1T-TiSe$_{2}$; r2SCAN+D3(BJ)-ATM; cell volume per atom 22 Å³/atom [experiment: volume = 21.60 Å³/atom (diffraction)]
C1 Ge1 Si1 Sn1 (R3m); PET-MAD-S 1.6 (machine-learned potential); cell volume per atom 18 Å³/atom
Hf3WO8 (P-4m2); r2SCAN+D3(BJ); cell volume per atom 11 Å³/atom
Ge1 O8 Sn1 Ti2 (P3); SevenNet-0 (machine-learned potential); cell volume per atom 24 Å³/atom
Cd1 Te2 Zn1 (R3m); PET-MAD-S 1.6 (machine-learned potential); cell volume per atom 32 Å³/atom
Nb2WMo3 (Cmm2); DFT (PBEsol); cell volume per atom 16 Å³/atom
La1 Pb2 Sn1 (P4/mmm); DFT (PBE); cell volume per atom 30 Å³/atom
As1 Ga1 In1 Sb1 (R3m); DFT (PBEsol); cell volume per atom 29 Å³/atom
S4 Se2 Sn3 (Cm); PBE+D3(BJ); cell volume per atom 24 Å³/atom
Ge1 Mg2 O4 (I-42d); DFT (PBEsol); cell volume per atom 12 Å³/atom [experiment: Ge1 Mg2 O4 (Fd-3m): volume = 10.01 Å³/atom (diffraction)]
Ag1 Al2 Ni1 (R-3m); WC; cell volume per atom 14 Å³/atom
CdI2-type HfSe$_{2}$; PBE+D3(BJ); cell volume per atom 24 Å³/atom